{"formula": "ZrMgNa2Se4", "sg": "P2/m, #10", "case": "+1% biaxial strain parallel to (010), zero out-of-plane strain", "xc": "r²SCAN", "remark": "doubtful", "ε(0)": 29.9}
{"formula": "Ni2CuCo", "sg": "P2/m, #10", "xc": "PBEsol", "bulk modulus B0 [GPa]": 217}
{"formula": "CeIrSi3", "sg": "I4mm", "xc": "PBEsol+U+SOC", "near-Fermi-level density of states (DOS, window half-width ≈ 0.2 eV) [states/eV per atom]": 1.327, "largest single-atom μ_orb (magnitude) [Bohr magnetons]": 0.140}
{"formula": "MoSr3O6", "sg": "C2/m, #12", "case": "in the Ba3MoO6 lattice", "xc": "vdW-DF3-opt1", "calculated E_gap [eV]": 2.05}
{"formula": "W3Ru", "sg": "Pm-3n", "xc": "HSE06", "remark": "doubtful: it includes the strain energy of another functional's geometry", "E_f [eV atom⁻¹]": 0.12}
{"formula": "wurtzite AlN", "sg": "P63mc", "case": "-0.5% uniaxial strain along [0001]", "measured": "unstrained AlN (2H, P63mc): band gap = 6.2 eV (direct)", "xc": "DD-r2SCANH", "calculated Eg^dir [eV]": 6.667}
{"formula": "KSe4S4", "sg": "I-4, #82", "xc": "LDA", "near-Fermi-level density of states (DOS, window half-width ≈ 0.4 eV) [states/eV per atom]": 0.394, "frequency of the highest optical mode at Γ in the computed cell [cm^-1]": 465.4}
{"formula": "RbCsAsBr5", "sg": "Imm2, #44", "xc": "HSE06", "remark": "doubtful: it includes the strain energy of another functional's geometry", "energy relative to the composition-weighted average of Cs2AsBr5 and Rb2AsBr5 in their I4mm forms [meV per atom]": 2.162}
{"formula": "IrCa2B", "sg": "R3m, #160", "xc": "SevenNet-l3i5 (machine-learned potential)", "volume [Å^3/atom]": 23.7}
{"formula": "h-boron nitride", "sg": "P63/mmc, #194", "case": "biaxial ε∥ = -1.2%, (0001) plane", "xc": "GFN1-xTB (tight binding)", "strain energy per atom [meV per atom]": 9.267, "average in-plane stress (tensile positive) [GPa]": -13.66}
{"formula": "ordered Ge0.625Si0.375", "sg": "Pm, #6", "case": "biaxial ε∥ = +2.4%, (001) plane", "xc": "r²SCAN", "calculated E_gap [eV]": 0.21}
{"formula": "AgCuCdSnSe3S", "sg": "P1", "xc": "PBEsol", "bulk modulus B0 [GPa]": 60}
{"formula": "Ni4Pt", "sg": "I4/m, #87", "case": "-3% strain applied along the [110] axis", "xc": "MEAM (force field)", "remark": "without LO-TO splitting", "highest phonon wavenumber at q = 0 (without LO–TO splitting) [cm^-1]": 271}
{"formula": "CdAg2O4", "sg": "I41/a, #88", "xc": "PET-OMat-S+D3(BJ) (machine-learned potential)", "bulk modulus B0 [GPa]": 112}
{"formula": "Pt5PdGe3", "sg": "Amm2, #38", "xc": "HISS", "calculated E_gap [eV]": 0.00}
{"formula": "HfLaNO2", "sg": "I212121, #24", "xc": "r2SCAN+D3(BJ)", "E_f [eV atom⁻¹]": -3.16}
{"formula": "InAl3Ag4Mg2Sr2", "sg": "Cm, #8", "xc": "r²SCAN", "near-Fermi-level density of states (DOS, window half-width ≈ 0.4 eV) [states/eV per atom]": 0.372, "frequency of the highest optical mode at Γ in the computed cell [cm^-1]": 280.0, "energy relative to the composition-weighted average of SrMgAg2In2 and SrMgAg2Al2 in their P-3m1 forms [meV per atom]": 2.830}
{"formula": "TaRuNiCu", "sg": "Pmmm", "xc": "r2SCAN+rVV10", "remark": "doubtful", "average electron speed at the Fermi level [10⁵ m/s]": 3.642}
{"formula": "Mn2BaPAs", "sg": "I4mm, #107", "xc": "SevenNet-0 (machine-learned potential)", "E_f [eV atom⁻¹]": -0.72}
{"formula": "GaCo3Sc2", "sg": "R-3m, #166", "case": "-1% strain applied along the [1-100] axis", "xc": "LDA", "volume [Å^3/atom]": 13.1}
{"formula": "vanadium tetraphosphide", "sg": "C2/c, #15", "case": "biaxial ε∥ = -2.4%, (100) plane", "xc": "PET-OMat-S (machine-learned potential)", "strain energy per atom [meV per atom]": 10.95, "average in-plane stress (tensile positive) [GPa]": -5.026}
{"formula": "CuCa3Sr", "sg": "Pm-3m, #221", "xc": "PET-OMAD-S (machine-learned potential)", "longitudinal sound speed in the polycrystalline material [km s⁻¹]": 3.964, "transverse elastic wave velocity in the polycrystal [km s⁻¹]": 2.214, "θD^el [K]": 220.5}
{"formula": "hcp indium metal", "sg": "P63/mmc, #194", "measured": "In (I4/mmm): volume = 25.49 Å³/atom (diffraction)", "xc": "PBEsol", "volume [Å^3/atom]": 25.7}
{"formula": "Cu2As", "sg": "Fm-3m, #225", "case": "in the Rh2As lattice", "xc": "HSE12", "near-Fermi-level density of states (DOS, window half-width ≈ 0.2 eV) [states/eV per atom]": 0.301, "average electron speed at the Fermi level [10⁵ m/s]": 10.31}
{"formula": "SnCs2BrCl3I2", "sg": "Fmm2, #42", "case": "biaxial ε∥ = +3%, (100) plane", "xc": "PBEsol", "remark": "doubtful", "mean electronic dielectric constant ε∞": 3.865, "directionally averaged long-wavelength refractive index": 1.966}
{"formula": "SnPb3S4", "sg": "R-3m, #166", "xc": "PBEsol", "E_f [eV atom⁻¹]": -0.54}
{"formula": "chalcopyrite LiInTe2", "sg": "I-42d", "case": "+0.8% biaxial strain in the (110) plane", "xc": "PBEsol", "lowest ω_opt(Γ) (< 0 if imaginary) [cm^-1]": 39.21, "mean electronic dielectric constant ε∞": 7.348, "directionally averaged long-wavelength refractive index": 2.711}
{"formula": "LaRbSSe", "sg": "R3m, #160", "case": "in the CsLaSSe lattice", "xc": "HSE06", "calculated E_gap [eV]": 3.23}
{"formula": "Mg5HgS4Te2", "sg": "R3, #146", "xc": "HSE06", "calculated E_gap [eV]": 2.21}
{"formula": "gamma-magnesium orthogermanate", "case": "+3% strain applied along the [001] axis", "xc": "vdW-DF2", "lowest ω_opt(Γ) (< 0 if imaginary) [cm^-1]": 187.4}
{"formula": "Zn2Cd2STe3", "sg": "Amm2, #38", "xc": "LDA", "remark": "doubtful: the gap is so narrow that the bands may be inverted", "orientationally averaged effective hole mass (harmonic average) [m₀]": 0.132}
{"formula": "Al2Zn2MgO6", "sg": "R3m, #160", "xc": "PBEsol", "stiffness matrix element C13 [GPa]": 106.5, "stiffness matrix element C33 [GPa]": 313.2, "stiffness matrix element C44 [GPa]": 49.77, "isotropic Poisson ratio (VRH)": 0.354, "longitudinal sound speed in the polycrystalline material [km s⁻¹]": 7.461, "transverse elastic wave velocity in the polycrystal [km s⁻¹]": 3.551}